{"compound": "Sb4Al2P3As3", "space_group": "P3m1", "method": "DFT-PBE", "remark": "without LO-TO splitting", "highest phonon wavenumber at q = 0 (without LO–TO splitting) [1/cm]": 475}
{"compound": "rhombohedral Sb₂Te₃", "space_group": "R3̄m", "system": "+0.75% uniaxial strain along [11-20]", "measured": "unstrained Sb2Te3 (rhombohedral, R-3m): highest zone-centre phonon = 165 cm⁻¹ (Raman spectroscopy)", "method": "PET-OMAD-S+D3(BJ) (machine-learned potential)", "remark": "without LO-TO splitting", "highest phonon wavenumber at q = 0 (without LO–TO splitting) [1/cm]": 162}
{"compound": "cubic Al₂CdPd", "space_group": "Fm3̄m", "method": "DFT (r2SCAN)", "remark": "without LO-TO splitting", "highest phonon wavenumber at q = 0 (without LO–TO splitting) [1/cm]": 214}
{"compound": "cubic C₁₂Zr", "space_group": "Fm3̄m", "method": "PET-OMat-S (machine-learned potential)", "remark": "without LO-TO splitting", "highest phonon wavenumber at q = 0 (without LO–TO splitting) [1/cm]": 1015}
{"compound": "hexagonal LiRh", "space_group": "P6̄m2", "system": "-3% biaxial strain in the (0001) plane", "method": "DFT-PBEsol", "remark": "without LO-TO splitting", "highest phonon wavenumber at q = 0 (without LO–TO splitting) [1/cm]": 445}
{"compound": "tetragonal SrHfO3", "space_group": "I4/mcm", "system": "+1.5% uniaxial strain along [100]", "method": "DFT-PBE", "remark": "without LO-TO splitting", "highest phonon wavenumber at q = 0 (without LO–TO splitting) [1/cm]": 799}
{"compound": "zinc-blende InP", "space_group": "F-43m", "system": "-2% biaxial strain in the (001) plane", "measured": "InP (F-43m): highest zone-centre phonon = 304 cm⁻¹ (at room temperature, by Raman scattering, on a single crystal)", "method": "GFN1-xTB (tight binding)", "remark": "without LO-TO splitting", "highest phonon wavenumber at q = 0 (without LO–TO splitting) [1/cm]": 344}
{"compound": "monoclinic N₅Sc₃Y₂", "space_group": "C2/m", "method": "MACE-MPA-0 (machine-learned potential)", "remark": "without LO-TO splitting", "highest phonon wavenumber at q = 0 (without LO–TO splitting) [1/cm]": 608}
{"compound": "monoclinic Ge₃S₄Sn", "space_group": "C2/m", "method": "PET-MAD-S 1.6 (machine-learned potential)", "remark": "without LO-TO splitting", "highest phonon wavenumber at q = 0 (without LO–TO splitting) [1/cm]": 229}
{"compound": "trigonal Hg₄SSe₂Te", "space_group": "P3m1", "system": "on the lattice of Cd4SSe2Te", "method": "DFT-PBEsol", "remark": "without LO-TO splitting", "highest phonon wavenumber at q = 0 (without LO–TO splitting) [1/cm]": 255}
{"compound": "rhombohedral Pb₂SeTe", "space_group": "R3̄m", "system": "-1% biaxial strain in the (0001) plane", "method": "GFN1-xTB (tight binding)", "remark": "without LO-TO splitting", "highest phonon wavenumber at q = 0 (without LO–TO splitting) [1/cm]": 170}
{"compound": "MoSe₂", "system": "isolated sheet, +2.4% uniaxial strain in its plane, at right angles to a shortest lattice vector, other dimensions held", "method": "DFT (LDA)", "remark": "without LO-TO splitting", "highest phonon wavenumber at q = 0 (without LO–TO splitting) [1/cm]": 356}
{"compound": "L10 FeNi", "space_group": "P4/mmm", "system": "-1% biaxial strain in the (001) plane", "method": "PET-OMat-S (machine-learned potential)", "remark": "without LO-TO splitting", "highest phonon wavenumber at q = 0 (without LO–TO splitting) [1/cm]": 287}
{"compound": "monoclinic CSe₄Sn", "space_group": "C2/m", "method": "MACE-MPA-0 (machine-learned potential)", "remark": "without LO-TO splitting", "highest phonon wavenumber at q = 0 (without LO–TO splitting) [1/cm]": 615}
{"compound": "rhombohedral SSeSn₂", "space_group": "R3̄m", "system": "on the lattice of Pb2SSe", "method": "DFT-PBEsol", "remark": "without LO-TO splitting", "highest phonon wavenumber at q = 0 (without LO–TO splitting) [1/cm]": 164}
{"compound": "wurtzite AlSb", "space_group": "P63mc", "measured": "AlSb (F-43m): highest zone-centre phonon = 319 cm⁻¹ (infrared reststrahlen reflectivity)", "method": "MACE-MPA-0 (machine-learned potential)", "remark": "without LO-TO splitting", "highest phonon wavenumber at q = 0 (without LO–TO splitting) [1/cm]": 278}
{"compound": "RhAgCd2", "space_group": "Fm-3m", "method": "PET-OMat-S (machine-learned potential)", "remark": "without LO-TO splitting", "highest phonon wavenumber at q = 0 (without LO–TO splitting) [1/cm]": 152}
{"compound": "rhombohedral GeNi₄Si₃", "space_group": "R3", "method": "DFT-PBE", "remark": "without LO-TO splitting", "highest phonon wavenumber at q = 0 (without LO–TO splitting) [1/cm]": 365}
{"compound": "B2PN", "system": "sheet, -1.5% biaxial strain in its plane", "method": "AM05", "remark": "without LO-TO splitting", "highest phonon wavenumber at q = 0 (without LO–TO splitting) [1/cm]": 1346}
{"compound": "tetragonal OPd", "space_group": "P4₂/mmc", "system": "on the lattice of NiO", "method": "DFT (LDA)", "remark": "without LO-TO splitting", "highest phonon wavenumber at q = 0 (without LO–TO splitting) [1/cm]": 964}
{"compound": "hcp Fe", "system": "+1.5% biaxial strain in the (10-10) plane", "method": "DFT-PBE", "remark": "doubtful; without LO-TO splitting", "highest phonon wavenumber at q = 0 (without LO–TO splitting) [1/cm]": 296}
{"compound": "ScInN2", "space_group": "Pmmn", "method": "DFT-PBE", "remark": "without LO-TO splitting", "highest phonon wavenumber at q = 0 (without LO–TO splitting) [1/cm]": 550}
{"compound": "ClPPbSr", "system": "isolated sheet", "method": "PET-OMat-S (machine-learned potential)", "remark": "without LO-TO splitting", "highest phonon wavenumber at q = 0 (without LO–TO splitting) [1/cm]": 274}
{"compound": "rock-salt LaSe", "space_group": "Fm3̄m", "method": "PET-MAD-S 1.6 (machine-learned potential)", "remark": "without LO-TO splitting", "highest phonon wavenumber at q = 0 (without LO–TO splitting) [1/cm]": 169}